Simulation summary

ordered Co4Si0.5Ge0.5 in P4/m
functional: r2SCAN
density of states within about 0.4 eV of the Fermi level: 0.759 states/eV per atom
spin polarisation near the Fermi level: -56.67 %
highest zone-centre vibration of the computed cell: 313.9 cm⁻¹
largest spin moment on one atom: 1.722 μB
energy of mixing from Co4Si and Co4Ge in the I4/m structure: 0.152 meV/atom

MgHfZrIn in P2/m
functional: LDA
density of states within about 0.4 eV of the Fermi level: 0.837 states/eV per atom

AlCo2Si in Immm
functional: TM
density of states within about 0.4 eV of the Fermi level: 0.312 states/eV per atom
spin polarisation near the Fermi level: 55.80 %
largest spin moment on one atom: 0.647 μB

InPY2 in C2/m
functional: r2SCAN
density of states within about 0.4 eV of the Fermi level: 0.447 states/eV per atom

Mn3PdAs in P-4m2
functional: HSE06
density of states within about 0.4 eV of the Fermi level: 0.243 states/eV per atom
largest spin moment on one atom: 4.585 μB

CuAl in Pmmn
functional: PBEsol
density of states within about 0.4 eV of the Fermi level: 0.264 states/eV per atom
shear modulus (Hill average): 50.47 GPa
Young's modulus (Hill average): 133.0 GPa
highest zone-centre vibration of the computed cell: 342.9 cm⁻¹
Poisson's ratio (Hill average): 0.317
longitudinal speed of sound in a polycrystal: 5.759 km/s
experimental value: CuAl (C2/m): Young's modulus = 155 GPa

As in C2/m
functional: r2SCAN+D3(BJ)
density of states within about 0.4 eV of the Fermi level: 0.102 states/eV per atom
highest zone-centre vibration of the computed cell: 262.6 cm⁻¹

Al8Ca3La in P3m1
functional: PBEsol
density of states within about 0.4 eV of the Fermi level: 0.524 states/eV per atom

SrPdSn3 in Fmm2
functional: PBEsol
density of states within about 0.4 eV of the Fermi level: 0.339 states/eV per atom

AlCuPt2 in P4/mbm, constrained to the Pt2PdAl lattice
functional: HSE06
density of states within about 0.4 eV of the Fermi level: 0.233 states/eV per atom

Ag5Pt in Pmmm
functional: HSE06
density of states within about 0.4 eV of the Fermi level: 0.245 states/eV per atom

IrB2 in Pmmn
functional: MS2
density of states within about 0.4 eV of the Fermi level: 0.268 states/eV per atom

ordered Ba0.5Sr0.5Pd2Sn2 in P-1
functional: r2SCAN
density of states within about 0.4 eV of the Fermi level: 0.449 states/eV per atom
highest zone-centre vibration of the computed cell: 190.0 cm⁻¹

B8Lu3Sc in P6/mmm
functional: PBEsol
density of states within about 0.4 eV of the Fermi level: 0.288 states/eV per atom
shear modulus (Hill average): 188.2 GPa
Young's modulus (Hill average): 424.5 GPa
elastic constant C11: 464.4 GPa
elastic constant C12: 47.56 GPa
elastic constant C13: 81.77 GPa

Ag2CdSe4 in I41/a, pressurized to 2 GPa
functional: rMS-RPBEl
remark: doubtful: the cell's symmetry or starting geometry may have kept it from a lower structure
density of states within about 0.4 eV of the Fermi level: 0.312 states/eV per atom

Y6Pt3Al2Ga in C2
functional: MS-PBEl
density of states within about 0.4 eV of the Fermi level: 0.801 states/eV per atom

BPtRh2Sc in P4/mmm
functional: HSE06
density of states within about 0.4 eV of the Fermi level: 0.062 states/eV per atom

FeBe3 in P4/mmm, -0.8% uniaxial strain along [110]
functional: PBEsol
remark: not the ground state
density of states within about 0.4 eV of the Fermi level: 0.519 states/eV per atom
highest zone-centre vibration of the computed cell: 612.5 cm⁻¹
largest spin moment on one atom: 0.975 μB
energy relative to the unstrained cell: 0.409 meV/atom
uniaxial stress, positive in tension: -2.314 GPa

Mo2N3Zr in P-6m2
functional: r2SCAN+SOC
density of states within about 0.4 eV of the Fermi level: 0.461 states/eV per atom

Ti2WMoS2Se6 in Pmm2, -2% biaxial strain in the (010) plane
functional: vdW-DF-cx
density of states within about 0.4 eV of the Fermi level: 0.563 states/eV per atom

ordered Hf0.5Ti0.5Al in Cmmm
functional: PBEsol
density of states within about 0.4 eV of the Fermi level: 0.815 states/eV per atom

ordered Hf0.5Zr0.5ScGa2Sb2 in I4mm
functional: r2SCAN
density of states within about 0.4 eV of the Fermi level: 0.475 states/eV per atom
highest zone-centre vibration of the computed cell: 251.8 cm⁻¹
energy of mixing from HfSc3Ga4Sb4 and HfZr3Ga4Sb4 in the I4mm structure: 17.01 meV/atom

Ba2PdSr3 in C2/m
functional: SOGGA
density of states within about 0.4 eV of the Fermi level: 1.058 states/eV per atom

CrPt10W in I4/mmm
functional: r2SCAN+rVV10
density of states within about 0.4 eV of the Fermi level: 1.032 states/eV per atom
spin polarisation near the Fermi level: -4.51 %
largest spin moment on one atom: 2.380 μB

BiNbTiV in I4/mmm
functional: WC
density of states within about 0.4 eV of the Fermi level: 0.870 states/eV per atom

Co2Pd3Pt3 in Fmmm
functional: v2-sregTM
density of states within about 0.4 eV of the Fermi level: 1.418 states/eV per atom
spin polarisation near the Fermi level: -56.79 %
largest spin moment on one atom: 2.093 μB

LaN6Sc5 in P-3m1
functional: r2SCAN
density of states within about 0.4 eV of the Fermi level: 0.047 states/eV per atom

HfNbMoN3 in P312
functional: PBEsol
density of states within about 0.4 eV of the Fermi level: 0.237 states/eV per atom
shear modulus (Hill average): 205.3 GPa
Young's modulus (Hill average): 507.5 GPa
elastic constant C11: 503.8 GPa
elastic constant C12: 221.1 GPa
elastic constant C13: 172.7 GPa

Cu4Ni2Sb3Sn3 in R32, +3% equibiaxial strain in (11-20), other strain components zero
functional: HISS
density of states within about 0.4 eV of the Fermi level: 0.327 states/eV per atom
energy relative to the unstrained cell: 19.53 meV/atom
mean in-plane stress, positive in tension: 5.287 GPa

trigonal BaSi2 in P-3m1
functional: HSE06
density of states within about 0.4 eV of the Fermi level: 0.210 states/eV per atom

SSnTe7Zr3 in P3m1, (0001) biaxial strain, ε = -2.4%
functional: r2SCAN+rVV10
density of states within about 0.4 eV of the Fermi level: 0.300 states/eV per atom
energy relative to the unstrained cell: 11.85 meV/atom
mean in-plane stress, positive in tension: -2.535 GPa

Mo3Nb2PtTa2 in Pmmm
functional: SCAN+rVV10
density of states within about 0.4 eV of the Fermi level: 0.599 states/eV per atom
energy of mixing from Nb4Mo3Pt and Ta4Mo3Pt in the Pmmm structure: -0.465 meV/atom